Calculations on Li₃NdBi₂ (space group P-3m1, No. 164) with HISS yield a N(E) within ~0.2 eV of E_F of 0.599 states/eV per atom, a spin polarisation of the electronic states near the Fermi level of 69.31 % and a maximum site-projected spin moment of 3.547 Bohr magnetons. With r2SCAN+rVV10, we obtain for Cu6Zn5Al (space group C2/m) a N(E) within ~0.4 eV of E_F of 0.221 states/eV per atom. Calculations on a neutral vacant C site in Ge₅Si₂C (space group Pm, No. 6) (32-atom cell) with GFN1-xTB (tight binding) yield a N(E) within ~0.4 eV of E_F of 0.359 states/eV per atom. Calculations on F replacing O in Sr₅Bi₂O₂ (space group P4/mmm, No. 123) (1 in 8) with optB88-vdW (remark: doubtful: it includes the strain energy of another functional's geometry) yield an energy of substitution of 0.03 eV. With SevenNet-0 (machine-learned potential), we obtain for Au replacing Cu in HfCu₄Al (space group F-43m, No. 216) (1 in 16) an energy of substitution of -0.11 eV. With r²SCAN, we obtain for 9R-BaRuO₃ (space group R-3m, No. 166) an a-axis lattice constant of 5.754 Å and a length of lattice vector c of 21.58 Å. Experiment gives BaRuO3 (R-3m) a = 5.747, c = 21.602 Å (9R). Calculations on a sheet of CaMgP₂Se₆ (space group R3, No. 146) (2 layers) with LDA yield an ionisation energy of 6.37 eV. Calculations on a neutral vacant Ta site in TaW₂Mo (space group F-43m, No. 216) (32-atom cell) with r2SCAN+D3(BJ)+SOC yield a N(E) within ~0.4 eV of E_F of 0.536 states/eV per atom. With HSE06, we obtain for a Pd₈AgGa₂(110) slab (space group C2/m, No. 12) (3.8 Å film) a computed energy gap of 0.00 eV. Calculations on KAuI4 (space group P21/c) with HSE06 yield an a-axis lattice constant of 10.24 Å, a unit cell dimension b of 7.190 Å, a length of lattice vector c of 14.31 Å, a density of 4.791 g/cc, an average nearest-neighbor distance of 2.805 Å and a conventional unit cell angle β of 102.0 degrees. When it is measured, a = 9.686, b = 7.045, c = 13.932 Å (diffraction, on the paper's own axes). With HSE06, we obtain for an Ag₃Te(100) slab (space group I4/mmm, No. 139) (10.7 Å film) (remark: doubtful: it includes the strain energy of another functional's geometry) a surface energy σ of 0.46 J/m². Calculations on neutral O in an interstitial position in MgLa₂Pd₂ (space group P4/mbm, No. 127) (30-atom cell) with HSE12s yield a N(E) within ~0.4 eV of E_F of 0.572 states/eV per atom. Calculations on a TiCrAlC(11-20) slab (space group P-6m2, No. 187) (7.3 Å film) with MACE-MPA-0 (machine-learned potential) yield a surface energy σ of 2.30 J/m². Calculations on ordered Mg₀.₂₅Hg₀.₇₅Te (space group Pmn2₁, No. 31) with r2SCAN0 yield a computed largest energy gap near the Fermi level of 1.684 eV and a computed energy gap between occupied and unoccupied states of 1.684 eV. With HSE06, we obtain for Be₄Si₄SbNAs₆ (space group P1, No. 1) a mixing energy relative to Be₂Si₂NAs₃ and Be₂Si₂SbAs₃ in the C2 structure of 76.29 meV atom⁻¹. Calculations on an Y₃Sc₂InN₆(010) slab (space group Cmmm, No. 65) (21.3 Å film) with PBEsol yield an ionisation energy of 3.47 eV.